When AuKS (Cmcm) is calculated with r²SCAN, the volume is 27.6 Å³ per atom. Experiment gives it a volume of 26.89 Å³/atom (diffraction). We ran r²SCAN on GaSi2P (R3m) and found that its volume is 20.3 Å³ per atom. We ran r²SCAN on Ge2Li3MgPt2 (R3m) and found that its volume is 14.2 Å³ per atom. We ran r²SCAN on Cs2F6GaLi (Fm-3m) and found that its volume is 15.6 Å³ per atom. In experiments on Cs2F6GaLi (P-3m1), the volume is 17.20 Å³/atom (diffraction). We ran GGA-PBEsol on Ac5CoSe4 (R-3m) and found that its volume is 29.8 Å³ per atom. When B4IrRh4Sr2 (Fmmm) is calculated with r²SCAN, the volume is 14.2 Å³ per atom. When Sr2AgAuGe2 (P-6m2) is calculated with r²SCAN, the volume is 25.7 Å³ per atom. When CaInN (P4/nmm) is calculated with r2SCAN+rVV10, the volume is 18.0 Å³ per atom. When LiZrCoH5 (Imm2) is calculated with r²SCAN, the volume is 7.8 Å³ per atom. We ran r²SCAN on BePt (P213) and found that its volume is 11.8 Å³ per atom. When In2Mg2Pd (P4mm) is calculated with r2SCAN+rVV10, the volume is 20.2 Å³ per atom. When layered LiFeO2 (R-3m) is calculated with r²SCAN, the volume is 9.1 Å³ per atom. We ran r2SCAN+rVV10 on ClCuHgS (Pmma) and found that its volume is 22.1 Å³ per atom. Experiment gives ClCuHgS (Pbam) a volume of 22.36 Å³/atom (diffraction). We ran r²SCAN on LiSi8 (Imm2) and found that its volume is 18.4 Å³ per atom. We ran r²SCAN on La2Cu (I4/mmm) and found that its volume is 29.8 Å³ per atom. We ran r2SCAN+rVV10 on ClISn (P63mc) and found that its volume is 34.7 Å³ per atom. We ran r2SCAN+rVV10 on As2PbTe4 (R-3m) and found that its volume is 30.1 Å³ per atom. We ran r²SCAN on Hg2LuNaO4 (P2/m) and found that its volume is 15.7 Å³ per atom. When Cl2F2Sn (Cmce) is calculated with rev-vdW-DF2, the volume is 23.0 Å³ per atom. We ran r²SCAN on BeF4Zn (I41/a) and found that its volume is 9.4 Å³ per atom. We ran r2SCAN+rVV10 on Ba2N3 (P-1) and found that its volume is 22.8 Å³ per atom. We ran r²SCAN on AuLa2 (Cmcm) and found that its volume is 32.2 Å³ per atom. We ran r²SCAN on Be2GeLi4Si (P-6m2) and found that its volume is 14.1 Å³ per atom. We ran r²SCAN on AlCuF6K2 (I4/mmm) and found that its volume is 13.4 Å³ per atom. When HSZr (P4/nmm) is calculated with r²SCAN, the volume is 14.4 Å³ per atom. When AlB2BiO6 (C2) is calculated with r²SCAN, the volume is 13.5 Å³ per atom. When Ca2CrN3 (P-1) is calculated with r2SCAN+rVV10, the volume is 13.4 Å³ per atom. Experiment gives it a volume of 13.78 Å³/atom (173 K, diffraction). We ran r²SCAN on Be4Li3Si4 (I4/mmm) and found that its volume is 13.5 Å³ per atom. When chalcopyrite ZnSnAs2 (I-42d) is calculated with r2SCAN+rVV10, the volume is 25.0 Å³ per atom. Measurements on ZnSnAs2 (I-42d) find a volume of 25.04 Å³/atom (diffraction). We ran HSE on FrLaO2 (P63/mmc) and found that its volume is 21.7 Å³ per atom. We ran r²SCAN on Ag2InY2 (I4/mmm) and found that its volume is 23.2 Å³ per atom. When Cl6CrCs2 (Fm-3m) is calculated with r2SCAN+rVV10, the volume is 28.5 Å³ per atom.